Simulation summary

tetragonal PaBO<sub>4</sub> [I4<sub>1</sub>/amd, #141] by PBEsol -> thermal pressure coefficient at 300 K (PBEsol) 2.95 MPa/K
orthorhombic Sr<sub>2</sub>MgCd<sub>2</sub> [Immm, #71] by PBEsol -> calculated density 4.53 g cm⁻³, DOS at E<sub>F</sub> 0.68 per eV per atom
Nb2NS2 [P-3m1] by LDA -> magnetic moment 0.00 μB per atom
tetragonal AuI [I4<sub>1</sub>/amd, #141] by r²SCAN+D4 -> volume 35.2 Å³ per atom; vs experiment: AuI (P42/ncm): volume 32.48 Å³/atom (diffraction)